Calculated properties

We ran hybrid DFT (HSE06) on ZnCdCs$_2$P$_2$ (space group P$\bar{6}$m2, No. 187) and found that its calculated minimum direct energy gap is 0.867 eV.

We ran HSE06+D3(BJ) on BiSbSe$_3$ (space group R3m, No. 160) (at 3 GPa) (remark: doubtful: the gap is so narrow that the bands may be crossed or inverted) and found that its calculated minimum direct energy gap is 0.075 eV.

We ran r2SCAN+rVV10 on Mg$_3$SSe$_2$ (space group Immm, No. 71) (-1% biaxial strain in the (001) plane) and found that its calculated minimum direct energy gap is 2.579 eV.

We ran hybrid DFT (HSE06) on AlB$_2$P$_2$As (space group Imm2, No. 44) (at 7.5 GPa) and found that its calculated minimum direct energy gap is 0.930 eV.

Experimentally, MgGeO3 (Pbca) has an optical gap of 5.68 eV (polycrystal, 295 K, diffuse reflectance). When perovskite magnesium metagermanate is calculated with DFT (PBEsol), the calculated minimum direct energy gap is 3.099 eV.

When ScMgNO (space group P4/mmm, No. 123) is calculated with GLLB-SC, the calculated minimum direct energy gap is 2.547 eV.

Measurements on unstrained BeO (wurtzite, P63mc) find a band gap of 10.6 eV. We ran hybrid DFT (HSE06) on wurtzite BeO (space group P63mc) (+3.6% shear strain between [0001] and [1-100]) and found that its calculated minimum direct energy gap is 9.427 eV.

We ran hybrid DFT (HSE06) on Zn$_4$Mg$_4$S$_5$Se$_3$ (space group R3m, No. 160) and found that its calculated minimum direct energy gap is 2.918 eV.